First-principles data

Within r²SCAN, intermetallic Ba₂Pt₆InGa in R3̄m, No. 166 is found to have a distance between the nearest platinum and gallium atoms of 2.47 Å, a distance between the nearest platinum and indium atoms of 2.68 Å and a distance between the nearest barium and platinum atoms of 3.25 Å.
Hg2SnI2 in Cmmm was studied in r²SCAN+rVV10, where its ε′(633 nm) equals 6.6 and its imaginary permittivity ε″ at 633 nm equals 3.4.
Within r²SCAN, intermetallic Zr₂TcRu in Fm3̄m, No. 225 is found to have a Drude plasma frequency of 6.28 eV, a vF,rms of 8.14 ×10⁵ m/s and an electrical resistivity times electron MFP of 10.5 ×10⁻¹⁶ Ω m².
intermetallic Cu₃Zn in P6₃/mmc, No. 194 was studied in r²SCAN, where its Fermi-level density of states equals 0.25 per eV per atom.
Ca4ZnSn2 in R-3m was studied in r²SCAN, where its bulk modulus equals 35 GPa.
Within r²SCAN, intermetallic Zr₅Ru₆Sn in Immm, No. 71 is found to have a distance between the nearest zirconium and ruthenium atoms of 2.77 Å and a distance between the nearest ruthenium and tin atoms of 2.83 Å.
Within r²SCAN shifted to the HSE06 gap, GaAl2N3 in Cm is found to have a refractive index n (λ → ∞) of 2.07, an optical dielectric constant of 4.27, a refractive index at 589 nm of 2.11, a double refraction at long wavelengths of 0.036, a birefringence (λ = 589 nm) of 0.039 and an Abbe number Vd of 38. In experiments on GaAl2N3 (alloy, P63mc), the refractive index is 2.211 (film, along c, prism coupling at 632.8 nm).
Within r²SCAN, Rb₃SrCd₂F₉ (rubidium strontium cadmium fluoride) in P3̄m1, No. 164 is found to have an average QTAIM charge of Rb of 0.91 e, an average QTAIM charge of Sr of 1.69 e, an average QTAIM charge of Cd of 1.49 e and an average QTAIM charge of F of -0.82 e.
intermetallic MgZrTi in P4/nmm, No. 129 was studied in r²SCAN, where its formation energy equals 0.01 eV per atom.
Within r²SCAN, Sc₆RhSb₂ (scandium rhodium antimonide) in P6̄2m, No. 189 is found to have a magnetization M of 0.38 μB per atom.
PBr5 in Pbcm was studied in r²SCAN with spin–orbit coupling, where its magnitude of the valence-band spin splitting equals 0.00 meV, its valence-band spin-splitting coefficient α equals 0.00 eV Å, its conduction band spin-splitting energy equals 0.00 meV and its SOC-induced spin-splitting parameter α (conduction band) equals 0.00 eV Å.
K6TeBr4 in Cmcm was studied in r²SCAN+rVV10, where its volume equals 37.5 Å^3/atom.